{"formula": "rhombohedral cesium chromium neptunium oxide (Cs₂Cr₃NpO₁₂)", "sg": "R3", "xc": "r2SCAN", "average volume per atom [Å³ per atom]": 16.7}
{"formula": "orthorhombic vanadium beryllium boride (V₂Be₃B)", "sg": "Cmcm", "xc": "r2SCAN", "average volume per atom [Å³ per atom]": 8.9}
{"formula": "rhombohedral Sr₂Pt₁₁Au₆ intermetallic", "sg": "R3̄m", "xc": "r2SCAN", "average volume per atom [Å³ per atom]": 18.4}
{"formula": "monoclinic silver lead fluoride (AgPbF₈)", "sg": "P2/m", "xc": "r2SCAN", "average volume per atom [Å³ per atom]": 14.3}
{"formula": "orthorhombic potassium palladium telluride (K₂Pd₃Te₄)", "sg": "Fmmm", "xc": "r2SCAN", "average volume per atom [Å³ per atom]": 30.6}
{"formula": "rhombohedral CdCs₆P₂Te", "sg": "R3̄m", "xc": "PBE", "average volume per atom [Å³ per atom]": 50.9}
{"formula": "orthorhombic sodium cadmium oxide (Na₂CdO₂)", "sg": "Iba2", "xc": "r2SCAN", "average volume per atom [Å³ per atom]": 14.9}
{"formula": "tetragonal YCd₂ intermetallic", "sg": "I4/mmm", "expt.": "YCd2 (P-3m1): volume 24.09 Å³/atom (diffraction)", "xc": "r2SCAN", "average volume per atom [Å³ per atom]": 24.2}
{"formula": "orthorhombic Mn₄P₂Se", "sg": "Pmmn", "xc": "r2SCAN", "average volume per atom [Å³ per atom]": 20.1}
{"formula": "cubic cesium ytterbium chloride (CsYbCl₃)", "sg": "Pm3̄m", "xc": "r2SCAN+rVV10", "average volume per atom [Å³ per atom]": 30.8}
{"formula": "triclinic gadolinium yttrium fluoride (GdYF₆)", "sg": "P1̄", "xc": "r2SCAN", "average volume per atom [Å³ per atom]": 13.7}
{"formula": "hexagonal rubidium ruthenium oxide (RbRuO₃)", "sg": "P6₃/mmc", "xc": "r2SCAN", "average volume per atom [Å³ per atom]": 16.4}